Ga4PAs3 [Amm2], +1.2% uniaxial strain along [100] by DFT-PBE => longest P–X distance (X = first-shell neighbor) 2.443 Å, mean transverse strain ε$_{trans}$ -0.258 %
ZrHfSi$_{2}$ [Pmmm, No. 47] by LAK (remark: doubtful: it includes the strain energy of another functional's geometry) => formation energy -0.39 eV per atom
CaMgRb$_{2}$F$_{6}$ [Fm$\bar{3}$m, No. 225], -1% uniaxial strain along [001] by DFT-PBE => atomic volume 15.9 Å3/atom
strontium titanium oxide (SrTiO$_{3}$) [R3m, No. 160] by PET-OMat-S+D3(BJ) (machine-learned potential) => atomic volume 12.0 Å3/atom; vs lab value: SrTiO3 (Pm-3m): volume 11.85 Å³/atom (diffraction)
YSc2N3 [P-3m1], -1.6% uniaxial strain along [1-100] by DFT-PBE (remark: without LO-TO splitting) => top zone-centre optical mode 606 cm⁻¹
WSSe, sheet by DFT-PBEsol => nearest-neighbor distance averaged over all atoms 2.455 Å, thickness t measured between outermost atomic centres 3.343 Å, a-axis length 3.172 Å, ⟨d$_{NN}$⟩ (W site, 6-fold coordination) 2.481 Å
Pt$_{3}$LiPd [P2$_{1}$/m, No. 11] by DFT-PBEsol => DOS near E$_{F}$ (about ±0.4 eV) 0.853 states/eV per atom, energy relative to the P2/m ordering 22.20 meV per atom
Ni5AgSn2 [Amm2] by vdW-DF-cx => formation energy -0.02 eV per atom
α-germanium(IV) nitride, +2.4% uniaxial strain along [0001] by DFT-PBEsol => mean transverse strain ε$_{trans}$ -0.605 %
platinum diselenide (PtSe$_{2}$), isolated sheet, +2% biaxial strain in its plane by RPBE => ionization energy 5.58 eV
In2GaP3 [Imm2] by DFT (LDA) => a-axis length 4.011 Å, cell parameter along the b axis 12.05 Å, c lattice constant 5.700 Å, mass density 4.727 g/cm³, nearest-neighbor distance averaged over all atoms 2.401 Å, shortest P–neighbor distance in the first coordination shell 2.336 Å
Cd$_{3}$HgSTe$_{3}$ [Pm, No. 6], +1% biaxial strain in the (100) plane by DFT-r2SCAN => atomic volume 33.2 Å3/atom